Calculated properties

formula  symmetry  case  theory  remark  volume [Å³/atom]  expt.
C<sub>6</sub>H<sub>4</sub>N<sub>2</sub>Se  P2<sub>1</sub>/c  under 3 GPa pressure  r2SCAN+D3(BJ)  -  10.2  C6H4N2Se (P21/c) at ambient pressure: volume 12.63 Å³/atom (291 K, diffraction)
SnPo  F-43m  -  DFT-r2SCAN  -  48.4  -
indium monoselenide  P6<sub>3</sub>mc  -  PET-OMat-S+D3(BJ) (machine-learned potential)  -  29.4  -
Ga4TeSe3  R3m  -  HSE06+D3  -  26.5  -
C<sub>8</sub>H<sub>6</sub>N<sub>2</sub>S<sub>6</sub>  P2<sub>1</sub>/c  under 1 GPa pressure  r2SCAN+D3(BJ)-ATM  -  12.6  C8H6N2S6 (P21/c) at ambient pressure: volume 13.60 Å³/atom (150 K, diffraction)
Na<sub>2</sub>InGaSe<sub>4</sub>  Amm2  -  LAK  -  29.1  -
Ti<sub>4</sub>CuNi  P4/mmm  under 8 GPa pressure  DFT-HSE06  -  14.1  -
ZnSnBi<sub>2</sub>  Pmmn  -  MACE-MPA-0 (machine-learned potential)  -  28.2  -
TaWMo2C4  P3m1  +1% biaxial strain in the (0001) plane  DFT-PBEsol  -  10.6  -
RuTl2Cl2Br4  C2/m, no. 12  -1.5% (010) biaxial strain  SOGGA  -  26.0  -
FeCoSi  P6<sub>3</sub>/mmc  -  DFT-r2SCAN  doubtful  11.2  -
NaLaZr<sub>2</sub>O<sub>6</sub>  R3  -  DFT-PBEsol  -  13.4  -
Pb2CdSnSe2S2  Pm  -1.6% biaxial strain in the (100) plane  DFT-PBEsol  -  24.5  -
CaLaMn<sub>4</sub>Ge<sub>4</sub>  P4/mmm  -  DFT-r2SCAN  doubtful  19.8  -
SnGe2SSe5  Cm  +1.6% biaxial strain in the (001) plane  PET-OMat-S+D3(BJ) (machine-learned potential)  -  23.4  -
V<sub>3</sub>MnO<sub>8</sub>  Cm  -  DFT-r2SCAN  -  11.3  -
LaVSe<sub>4</sub>  I4<sub>1</sub>/a  -  optPBE-vdW  -  27.9  -
CaPS3  R-3  +4.5% uniaxial strain along [1-100]  rev-vdW-DF2  -  24.0  -
Sc<sub>4</sub>AlInSi<sub>4</sub>  P4/m  -  DFT-PBEsol  -  17.6  -
ZrCoNiZn  F222  +1.5% (110) biaxial strain  DFT-r2SCAN  -  13.8  -
niobium metal  -  -0.8% (110) biaxial strain  ADP (force field)  -  17.6  unstrained Nb (Im-3m): volume 18.07 Å³/atom (diffraction)
Ti<sub>6</sub>CrSb<sub>2</sub>  Amm2  under 6 GPa pressure  PET-OMAD-S (machine-learned potential)  -  16.3  -
TiMo3  R-3m  -  SevenNet-0 (machine-learned potential)  -  16.0  -
Co4PtCu  Pmm2  -  BEEF-vdW  -  12.2  -